Simulation summary

Crystal  Symmetry  experimental value  Method  Remark  Result
BaSi₂O₂N₂  Pbcn  -  HSE  -  calculated smallest direct gap 4.44 eV
Zn₆PtO₈  Fm3̄m  -  HSE  -  calculated smallest direct gap 2.59 eV; calculated E_g (with SOC) 2.42 eV; mass per unit volume 7.53 g/cm^3; E_hull (compound itself excluded from the hull) 102 meV per atom
Cs₂Li₂SeS  P6̄m2  -  HSE  -  calculated smallest direct gap 2.94 eV; calculated E_g (with SOC) 2.82 eV; mass per unit volume 3.67 g/cm^3; E_hull (compound itself excluded from the hull) 89 meV per atom
PbZn₅S₆  C2/m  -  HSE  -  calculated smallest direct gap 3.03 eV
CaCeV2O8  I-4m2  -  HSE  -  calculated smallest direct gap 3.35 eV; mass per unit volume 4.18 g/cm^3; E_hull (compound itself excluded from the hull) -37 meV per atom
Na3Zn4InF12  Pm  -  HSE  -  calculated smallest direct gap 4.50 eV; calculated E_g (with SOC) 3.73 eV
BeTe  P63mc  BeTe (zinc blende, F-43m): smallest direct gap 4.1 eV (300 K, optical reflection)  HSE  -  calculated smallest direct gap 3.72 eV
Zn2Ti3O8  R-3m  ZnTi1.5O4 (alloy, spinel, Fd-3m): density 4.52 g/cm³ (X-ray density)  HSE  -  calculated smallest direct gap 4.02 eV; mass per unit volume 4.76 g/cm^3; E_hull (compound itself excluded from the hull) 68 meV per atom
Cu2FeGaO4  P2/m  CuGa0.5Fe0.5O2 (alloy, delafossite, R-3m): optical gap 3.4 eV (film, direct)  HSE  -  calculated smallest direct gap 2.04 eV
RaS  Cmcm  RaS (Fm-3m): density 6.03 g/cm³  HSE06+D3  -  calculated smallest direct gap 3.13 eV; calculated E_g (with SOC) 2.96 eV; mass per unit volume 6.88 g/cm^3; E_hull (compound itself excluded from the hull) 90 meV per atom
Cs₁₉InAs₄S₁₆F₈  Amm2  -  r²SCAN  -  calculated smallest direct gap 2.01 eV; calculated E_g (with SOC) 1.96 eV
NdTaO4  P21/c  -  HSE  4f levels left out  calculated smallest direct gap 6.30 eV
YZn₃AlTi₃O₁₂  R3̄  -  HSE  -  calculated smallest direct gap 3.93 eV
Be₂₄C₉N₄  I4/m  -  HSE  -  calculated smallest direct gap 2.48 eV
Cu₂ZnSiTe₄  Pmn2₁  Cu2ZnSiTe4 (tetragonal, I-42m): band gap 1.47 eV  HSE  -  calculated smallest direct gap 1.25 eV
Lu₂Cr₃O₁₂  Pbcn  -  HSE  -  calculated smallest direct gap 4.00 eV
KLiCuPO₄  P3₂  -  HSE  -  calculated smallest direct gap 4.64 eV; mass per unit volume 3.19 g/cm^3; E_hull (compound itself excluded from the hull) 81 meV per atom
Li₂AgAs  Cmcm  -  r2SCAN+rVV10  -  calculated smallest direct gap 0.46 eV
KBaCdPTe  Cmc2₁  -  HSE  -  calculated smallest direct gap 1.57 eV
YThAsO₂  C2/m  -  HSE  -  calculated smallest direct gap 1.59 eV
Al7IrW12O48  P1  -  HSE  -  calculated smallest direct gap 3.92 eV; calculated E_g (with SOC) 3.56 eV
MgAlVO₄  Imma  -  HSE  -  calculated smallest direct gap 2.90 eV
AgTaO₃  R3̄c  AgTaO3 (perovskite type): density 9.244 g/cm³ (X-ray cell volume)  HSE  -  calculated smallest direct gap 3.62 eV; calculated E_g (with SOC) 3.49 eV; mass per unit volume 9.20 g/cm^3; E_hull (compound itself excluded from the hull) 8 meV per atom
SrGeO₃  P1̄  SrGeO3 (cubic perovskite, Pm-3m): smallest direct gap 3.5 eV, band gap 2.7 eV; SrGeO3 (triclinic, P-1): density 4.47 g/cm³ (direct density measurement)  HSEsol  -  calculated smallest direct gap 5.50 eV; calculated E_g (with SOC) 5.40 eV; mass per unit volume 4.36 g/cm^3; E_hull (compound itself excluded from the hull) 19 meV per atom
Zn3Ga4Ge6N14  P3  -  HSE  -  calculated smallest direct gap 3.38 eV
GeO2  Fddd  GeO2 (amorphous): density 3.62 g/cm³; GeO2 (rutile, P42/mnm): band gap 4.68 eV  HSE  -  calculated smallest direct gap 5.20 eV; mass per unit volume 4.31 g/cm^3; E_hull (compound itself excluded from the hull) 52 meV per atom
Mg2Al2Se5  C2  -  HSE  -  calculated smallest direct gap 3.40 eV; calculated E_g (with SOC) 3.24 eV
Mn4GaSe4S4  F-43m  -  HSE  -  calculated smallest direct gap 0.39 eV
mullite-type Bi₂Al₄O₉  -  -  HSE  -  calculated smallest direct gap 4.10 eV
Bi₃InS₆  R3m  -  HSE  -  calculated smallest direct gap 1.46 eV; calculated E_g (with SOC) 0.82 eV
Ni5OF8  P-1  -  r2SCAN+U  -  calculated smallest direct gap 3.01 eV
kesterite Cu2ZnSnSe4  I-4  band gap 1.0 eV (direct), band gap 1.0 eV  HSE  -  calculated smallest direct gap 0.78 eV; calculated E_g (with SOC) 0.70 eV